Calculations on InP with a thickness of 1.55 µm and a doping concentration of 1 × 10¹⁵ cm⁻³ with band-to-band tunnelling in the simulated diode, from HSE06-matched PBE bands yield a log10(J_tunnel) at V_BR of -15.6 A/cm².
With PET-MAD, we obtain for the (001) surface of tetragonal TbNiBN (P4/nmm) a MLIP transition-state energy for N2 dissociation on MLIP-relaxed structures of 4.43 eV, an adsorption energy of intact N2 from a machine-learned potential, with geometries optimized by the same potential of -0.22 eV and a co-adsorption energy of neighbouring N2 fragments from a machine-learning interatomic potential at its own optimised geometries of 3.75 eV.
Calculations on the (100) surface of half-Heusler YNiSb (no spin) with r²SCAN yield an E_vac − E_F of 3.34 eV.
Calculations on Ni6Co3S8 (R-3m) with GGA-PBE yield a mass per unit volume of 5.29 g cm⁻³, an energy relative to competing phases of 10 meV per atom, an energy of cohesion of 4.42 eV/atom and a Fermi-level density of states of 0.74 per eV per atom.
Calculations on cubic BaSi2 with GGA-PBE yield a net spin moment of 0.00 μB per atom.
Calculations on tetragonal BaAl2Si2 (I4/mmm) with GGA-PBEsol yield a mean atomic volume of 21.3 Å3/atom. In the lab, BaAl2Si2 (Pnma) shows a volume of 23.12 Å³/atom (10 K, diffraction).
With HSE, we obtain for trigonal GaAlPS (P-3m1) a calculated E_gap of 1.78 eV.
Calculations on the (11-20) surface of hexagonal Ba3ScTe2Se3 (P6_3/mcm) with r²SCAN+rVV10 yield an E_vac − E_F of 2.21 eV.
With our DFT code (PBEsol), we obtain for HfO2: the (−111) surface of monoclinic HfO2 with 1 C, 2 F and 3 H added, structure b0b375 an energy relative to the starting structure of -0.47 eV.
With r²SCAN, we obtain for AcCuSi (P63/mmc) a calculated E_gap of 0.00 eV.
With GGA-PBE, we obtain for the (110) surface of tetragonal WSi2 (I4/mmm) an E_vac − E_F of 4.30 eV. In experiments on WSi2 (I4/mmm), the work function is 4.7 eV (approximate mid-value of reported values).
With our DFT code (PBEsol), we obtain for AlN: AlN with 2 Ge added, and 2 Al and 1 N removed, in charge state +1, structure 6ea58e an energy relative to the starting structure of -1.20 eV.
With r²SCAN, we obtain for tetragonal Y4GaS3 (I4/mmm) a mean atomic volume of 22.4 Å3/atom.
Calculations on Be-doped GaSb (10^20.1 cm⁻³) grown at 700 °C with an anion share of 1 with our DFT code (r²SCAN) yield a log₁₀ of the hole density in cm⁻³ of 20.10, an acceptor ionisation energy of 0.00997 eV, a log10 of the solubility limit in cm⁻³ of 20.65 and a μ − μ_sat of -0.379 eV.
Calculations on the (10-10) surface of hexagonal La3CuGeSe7 (P6_3) with r²SCAN yield a VBM depth below vacuum of 5.43 eV.
Calculations on orthorhombic Ru2AuAl3 (Cmmm) with r²SCAN yield a ΔH_f of -0.70 eV/atom.
With our DFT code (PBEsol), we obtain for Al2O3: the α-Al2O3(0001) surface with 2 F and 2 H added, structure 01e59d an energy relative to the starting structure of 0.28 eV.
Calculations on a solid solution of 50 mol% WSe2 in WS2, Nb-doped at a level of 10^19.6 cm⁻³, after growth at 900 °C with anion share 0.7 with HSE06 defect energies with mass action (remark: in holes, at the solubility limit) yield a log10 of the doping limit in cm⁻³ of 20.67.
With VASP (PBEsol with hybrid band edges), we obtain for GeSi alloy (Si fraction: 5%, dopant: Ga, doping level: 10^20.15/cm³, growth temperature: 900 °C) a log₁₀ of the hole density in cm⁻³ of 20.15, a log10 of the compensating charge density in e/cm³ of 14.64 and a μ − μ_sat of -0.346 eV.
Calculations on AlAs containing 5×10¹⁶ beryllium atoms/cm³ at a strain of −0.3% with VASP (PBEsol) yield a binding energy of 76.8 meV, a r.m.s. radius of 1.74 nm and a freeze-out temperature of 195 K.
Calculations on cubic RbMgInF6 (F-43m) with r²SCAN yield a net spin moment of 0.00 μB per atom.
Calculations on GaHf11N12 (P-6m2) (compare: mixture) with RPBE against the same mixture yield a RPBE energy relative to the mixture of competing phases of 62 meV per atom.
With r²SCAN, we obtain for Ti2CN (R-3m) a mean atomic volume of 9.8 Å3/atom.
Calculations on Nb3BS (Cmcm) with r²SCAN+rVV10 yield a ΔH_f of -0.78 eV/atom.